PBE0@PBE run on GaAlO3 (R3c), biaxially strained by +2.4% in the (0001) plane, cell otherwise fixed finished: calculated smallest direct gap = 5.833 eV; vs lab value: GaAlO3 (alloy, R-3c): band gap = 6.45 eV (film, XPS energy-loss onset)
PBEsol+D3(BJ) run on cubic perovskite KMgF3, biaxially strained by +3.6% in the (001) plane finished: calculated smallest direct gap = 7.285 eV
WC run on SnSiO4 (R-3m) finished: calculated smallest direct gap = 1.684 eV
HSE06@PBE run on HfSSe, sheet, -1% biaxial strain in its plane finished: calculated smallest direct gap = 1.571 eV
r2SCAN run on ScGa2AlN4 (P3m1), under 8 GPa finished: calculated smallest direct gap = 3.218 eV
PBE run on SnSi2 (Cm) (remark: doubtful: the gap is so narrow that the bands may be crossed or inverted) finished: calculated smallest direct gap = 0.073 eV
HSE06 run on CdI2-type MgI2, biaxially strained by +2% in the (0001) plane, cell otherwise fixed finished: calculated smallest direct gap = 4.515 eV
PBE run on TaNbSe5 (Cm), -1.5% uniaxial strain along [001] finished: calculated smallest direct gap = 0.660 eV
vdW-DF-C09 run on Zr3TiO8 (I-42m), -2% biaxial strain in the (110) plane finished: calculated smallest direct gap = 3.355 eV
HSE06@PBE run on HfZr2O6 (I4/mmm) finished: calculated smallest direct gap = 5.488 eV
PBEsol run on Ba3SnS5 (I4/mcm), biaxially strained by +2% in the (001) plane finished: calculated smallest direct gap = 1.597 eV
PBEsol run on AlTaO4 (P-4m2), cell parameters taken from ScTaO4 finished: calculated smallest direct gap = 2.565 eV